DFT results

compound	symmetry	experiment	functional	remark	atomic volume [Å^3/atom]
In3GaAl2P3Sb2As	R3	-	PET-OMat-S (machine-learned potential)	-	27.0
BaTiO3	C2/m	BaTiO3 (R3m): volume 12.83 Å³/atom (diffraction)	rigid-ion Morse (force field)	-	17.0
Cu4CoSn2S7	C2	-	PET-OMat-S+D3(BJ) (machine-learned potential)	not the ground state	19.3
CaMg3Mo4O16	C2	-	MACE-MPA-0 (machine-learned potential)	-	11.9